NaLiRaSnTe4 in I-4 was studied in HSE06 hybrid DFT, where its crystal density equals 5.073 g/cm^3, its average nearest-neighbor distance equals 2.925 angstrom, its a-axis lattice constant equals 7.975 angstrom, its lattice parameter c equals 9.109 angstrom and its average Te-site bond length (3 nearest neighbors) equals 2.892 angstrom.
CuInSn₂O₆ in R3, #146 (-4.5% uniaxial strain parallel to [0001]) was studied in r²SCAN+D3(BJ), where its density of states N(E) averaged over approximately EF ± 0.2 eV equals 0.763 states/eV per atom.
Fe₃CoAl₄ in P4/mmm, #123 (at p = 8 GPa) was studied in DFT (PBEsol), where its density of states N(E) averaged over approximately EF ± 0.2 eV equals 0.864 states/eV per atom, its spin polarization P close to the Fermi level equals -61.66 %, its max. atomic spin moment ms equals 0.688 μB, its MAE per atom (> 0 for easy axis) equals -0.007 meV/atom, its magnetocrystalline anisotropy energy density (positive for an easy axis) equals -0.104 MJ/m³ and its orbital moment of the most magnetic element equals 0.035 μB.
In experiments on NaScO2 (R-3m), the volume is 11.77 Å³/atom (diffraction). Within B3LYP, NaScO₂ in R3̄m, #166 is found to have a V/N of 14.3 Å^3/atom.
Within HSE06 hybrid DFT, Cu3Co4Ru in Cm (on the lattice of Rh3Co4Ru) is found to have a density of states N(E) averaged over approximately EF ± 0.2 eV of 0.288 states/eV per atom, a spin polarization P close to the Fermi level of -0.23 % and a max. atomic spin moment ms of 2.252 μB.
When unstrained UPt2Sn (ZrPt2Al type, P63/mmc) is measured, the band gap is 0 eV (a metal, no gap). UPt₂Sn in P6₃/mmc, #194 ((0001) in-plane biaxial strain of +0.8%) was studied in HSE06 hybrid DFT, where its calculated electronic band gap equals 0.00 eV.
KAgO₂ in Pmmm, #47 ((001) in-plane biaxial strain of -2%) was studied in HSE12, where its calculated smallest direct gap equals 3.458 eV.
Hf₃Nb₄N₇ in C2/m, #12 was studied in HISS, where its density of states N(E) averaged over approximately EF ± 0.4 eV equals 0.131 states/eV per atom.
Cd2Ge2PBi2As in P1 was studied in SevenNet-l3i5 (machine-learned potential), where its V/N equals 30.2 Å^3/atom.
Within PET-OMat-S (machine-learned potential), BaSi₇P₁₀ in P1, #1 is found to have a bulk elastic modulus of 51 GPa.
CaPtS₃ in P6₃/mmc, #194 was studied in MACE-MPA-0 (machine-learned potential) (remark: doubtful: it relaxed to a cell whose proportions differ from the given one's by over 8%), where its ΔHf equals -0.76 eV atom⁻¹.
Within HSE06 hybrid DFT, SnPb₄S₂Te₃ in I4mm, #107 ((001) in-plane biaxial strain of +0.8%) is found to have an a-axis lattice constant of 4.492 angstrom, a lattice parameter c of 31.52 angstrom, a crystal density of 7.282 g/cm^3, an average nearest-neighbor distance of 2.956 angstrom, a minimum first-shell distance around Te of 3.083 angstrom and a distance from Te to its farthest first-shell neighbor of 3.615 angstrom.